Formula	Space group	System	Functional	Remark	Result	experimental value
ordered In0.5Al0.5P	P3m1	-	rSCAN	-	calculated smallest direct gap 2.054 eV	In0.5Al0.5P (zincblende random alloy, F-43m): smallest direct gap = 2.6 eV (film, low-temperature optical absorption)
Zn2MgS3	P3m1	-	PBE0	-	calculated band gap 4.15 eV	-
AlB7N8	Fmm2	under an applied pressure of 2 GPa	DFT (LDA)	-	calculated smallest direct gap 3.485 eV	-
tetragonal Ba-122	I4/mmm	-	PET-OMat-S (machine-learned potential)	-	volume 20.1 Å³/atom	volume = 20.43 Å³/atom (293 K, diffraction)
Ga8Ti	I4/mmm	-	DFT-PBE	-	lattice constant a 9.003 Å; lattice constant c 3.916 Å; density 6.338 g/cm³; mean distance to the nearest neighbour 2.851 Å	-
Pt3Ge5S3Se5	-	two-dimensional crystal	DFT-PBE	-	work function 4.21 eV	-
ordered PbZr0.5Hf0.5O3	R3m	+0.8% uniaxial strain parallel to [0001]	HSE06@PBE	-	calculated smallest direct gap 4.118 eV	-
ZrHf2GeO8	P-4m2	-	DFT-PBE	-	density 8.041 g/cm³; mean distance to the nearest neighbour 2.014 Å; lattice constant a 3.541 Å; lattice constant c 10.69 Å; mean distance from the Ge site to its 4 nearest neighbours 1.979 Å	-
D022-Ga3Ti	-	-	DFT-PBEsol	-	lowest optical phonon at the zone centre (negative if imaginary) 118.8 cm⁻¹	-
NbTaO5	Pm	-2% uniaxial strain parallel to [001]	DFT-PBE	-	mean electron mass 0.71 m_e	-
WS2 (tungsten disulphide)	-	two-dimensional crystal	DFT-PBE	-	electron affinity 3.87 eV	-
Ta5CN4	R-3m	-	DFT-PBEsol	-	volume 10.6 Å³/atom	-
ordered Ta0.5Nb0.5MoCo6	P-6m2	+1% equibiaxial strain in (0001)	DFT-PBE	-	volume 11.9 Å³/atom	-
6H-SiC	P63mc	+2.4% biaxial strain in the (11-20) plane	GFN1-xTB (tight binding)	-	energy relative to the unstrained cell 17.90 meV/atom; mean in-plane stress, positive in tension 10.26 GPa	-
Pt3LaB	P6/mmm	-	DFT (r2SCAN)	-	volume 17.6 Å³/atom	-
Mg2HgS2Se	P3m1	-	DFT-PBEsol	-	hole mass (harmonic mean over directions) 0.311 m_e; shear modulus (Hill average) 16.10 GPa; Young's modulus (Hill average) 43.99 GPa; elastic constant C11 83.64 GPa; elastic constant C12 45.05 GPa	-
Ruddlesden–Popper Ta2SrLi2O7	I4/mmm	in the Li2CaTa2O7 lattice	DFT (r2SCAN)	-	hole mass (harmonic mean over directions) 1.512 m_e	-
In3Ga2BN6	Cm	-	PET-OMat-S (machine-learned potential)	-	energy of formation -0.12 eV/atom	-
SnSrO2	P4mm	-	DFT (LDA)	without LO-TO splitting	top optical phonon 370 cm-1	-
Sn3SiO8	Pmmm	on the lattice of Sn3GeO8	BLYP	-	hole mass (harmonic mean over directions) 1.892 m_e	-
PtSbTe3	R-3m	-	DFT-PBEsol	doubtful: it includes the strain energy of another functional's geometry	energy of formation -0.19 eV/atom	-
Mn3MgLi2O8	R-3m	-0.8% equibiaxial strain in (0001)	DFT-PBE	-	lattice constant a 5.729 Å; lattice constant c 14.72 Å; density 3.940 g/cm³; mean distance to the nearest neighbour 1.924 Å; shortest distance from Mg to its first shell of neighbours 2.062 Å; longest distance from Mg to its first shell of neighbours 2.062 Å	-
Sn8PtPd	C222	-	DFT (r2SCAN)	-	lattice constant a 6.473 Å; lattice constant b 11.60 Å; lattice constant c 6.423 Å; density 8.614 g/cm³; mean distance to the nearest neighbour 2.798 Å; shortest distance from Pd to its first shell of neighbours 2.796 Å	-
CuAg3Cl2Br2	R-3m	-	GFN1-xTB (tight binding)	-	elastic constant C33 82.38 GPa; elastic constant C44 19.51 GPa	-